First-principles data

PBE run on CaMn2Pb2 (space group I4/mmm, No. 139) (remark: not the ground state) finished: magnetization M = 1.46 μB/atom
r2SCAN run on CdNi2P2O8 (space group Fddd) finished: magnetization M = 0.00 μB/atom
PBEsol run on MnCoNiAl (space group P4mm, No. 99) finished: magnetization M = 1.13 μB/atom [experimental value: MnCoNiAl (alloy, Pm-3m): saturation moment per atom 1.175 μB (5 K, magnetisation isotherm to 50 kOe)]
r2SCAN run on Fe2Co2Ni (space group C2/m, No. 12), under 10 GPa finished: magnetization M = 1.95 μB/atom
PBE run on L10 CoPt (space group P4/mmm) finished: magnetization M = 1.11 μB/atom [experimental value: net moment 1.2 μB/atom]
rSCAN run on MoFePt2 (space group Pmmm, No. 47) finished: magnetization M = 0.00 μB/atom
PBE run on PrMnO2S (space group P4/mmm, No. 123) finished: magnetization M = 1.18 μB/atom
WC run on stannite-type Cu2MnSnS4, biaxially strained by +1.5% in the (100) plane finished: magnetization M = 0.62 μB/atom [experimental value: unstrained Cu2MnSnS4 (I-42m): saturation moment per atom 0.5875 μB (in a saturating field, 1.4 K, vibrating-sample magnetometry)]
LDA run on La2MnAlO6 (space group C2/m, No. 12) finished: magnetization M = 0.40 μB/atom
PBE+rVV10L run on CdCl2-type CoCl2 (space group R-3m), -1.6% uniaxial strain along [11-20] finished: magnetization M = 1.00 μB/atom
PBEsol run on Fe2Sn (space group Cmmm) finished: magnetization M = 0.00 μB/atom
r2SCAN run on Sr2RuSnO6 (space group P4/mmm) finished: magnetization M = 0.20 μB/atom
PBE run on 3R-AgNiO2 (space group R-3m, No. 166) finished: magnetization M = 0.24 μB/atom
PBE+U run on NiTiF6 (space group Fm-3m), on the lattice of NiZrF6 finished: magnetization M = 0.25 μB/atom
PBEsol run on Fe2Co3Ni3 (space group P-4m2), +0.75% biaxial strain in the (001) plane finished: magnetization M = 1.49 μB/atom
r2SCAN run on Li2MnCr3O8 (space group P63mc, No. 186) finished: magnetization M = 0.79 μB/atom